DFT results

We ran r2SCAN+U on AgFe2Cl8 (space group C2/m, #12) and found that its calculated least direct gap is 0.82 eV.
We ran hybrid DFT (HSE06) on Hg2RhTaO6 (space group C2/m, #12) and found that its calculated least direct gap is 2.38 eV.
We ran r2SCAN+rVV10 on CsGaSnTe4 (space group C2) and found that its calculated least direct gap is 1.01 eV.
When TlB3O6 (space group C2, #5) is calculated with hybrid DFT (HSE06), the calculated least direct gap is 3.61 eV.
We ran hybrid DFT (HSE06) on Sr2PdH4 (space group Cmc21, #36) and found that its calculated least direct gap is 2.23 eV.
When Rb2TlScF6 (space group F-43m, #216) is calculated with hybrid DFT (HSE06), the calculated least direct gap is 7.04 eV, the density is 4.37 g/cm³ and the energy above competing phases is 36 meV/atom.
We ran DFT (r2SCAN) on CaMnO3 (space group R-3) and found that its calculated least direct gap is 2.54 eV. Experimentally, CaMnO3 (Pnma) has an optical gap of 1.55 eV (at room temperature, from the onset of optical conductivity).
When Rb2AgVSe4 (space group Fddd, #70) is calculated with hybrid DFT (HSE06), the calculated least direct gap is 2.09 eV.
We ran hybrid DFT (HSE06) on K2Zr(BO3)2 (space group R-3m, #166) and found that its calculated least direct gap is 5.31 eV.
We ran hybrid DFT (HSE06) on Pt2SeI2 (space group I-4m2, #119) and found that its calculated least direct gap is 1.75 eV.
We ran hybrid DFT (HSE06) on RbMnFeF6 (space group F-43m, #216) and found that its calculated least direct gap is 3.50 eV and its density is 3.79 g/cm³.
We ran hybrid DFT (HSE06) on NaCuPdBr6 (space group R3, #146) and found that its calculated least direct gap is 0.95 eV.
When PbSnO3 (space group R3c) is calculated with hybrid DFT (HSE06), the calculated least direct gap is 3.61 eV. Measurements on PbSnO3 (Fd-3m) find a band gap of 2.8 eV (powder, UV-vis diffuse reflectance).
When Tl2GeF6 (space group P-3m1, #164) is calculated with hybrid DFT (HSE06), the calculated least direct gap is 6.28 eV, the density is 6.41 g/cm³ and the energy above competing phases is 5 meV/atom.
When CsTaCl6 (space group F-43m, #216) is calculated with hybrid DFT (HSE06), the calculated least direct gap is 4.05 eV.
When K2MgH4 (space group I4/mmm, #139) is calculated with r2SCANh, the calculated least direct gap is 5.00 eV, the density is 1.63 g/cm³ and the energy above competing phases is -6 meV/atom.
We ran hybrid DFT (HSE06) on In4AsP3 (space group Amm2, #38) and found that its calculated least direct gap is 1.11 eV.
When RhO(OH) (space group R3m, #160) (no spin) is calculated with DFT (r2SCAN), the calculated least direct gap is 1.88 eV.
We ran r2SCAN+U on Mg2NiO3 (space group P3112) and found that its calculated least direct gap is 4.23 eV.
When Si2OF6 (space group R-3, #148) is calculated with hybrid DFT (HSE06), the calculated least direct gap is 9.50 eV.
We ran hybrid DFT (HSE06) on ZrPtGe (space group F-43m, #216) and found that its calculated least direct gap is 2.46 eV.
We ran DFT (r2SCAN) on Ba3Ti3O6(BO3)2 (space group P-62m, #189) and found that its calculated least direct gap is 3.00 eV.
We ran PBE0 on K2SnF6 (space group Fm-3m, #225) and found that its calculated least direct gap is 8.76 eV, its density is 3.22 g/cm³ and its energy above competing phases is 51 meV/atom.
We ran hybrid DFT (HSE06) on ThZrI8 (space group I-4) and found that its calculated least direct gap is 1.98 eV.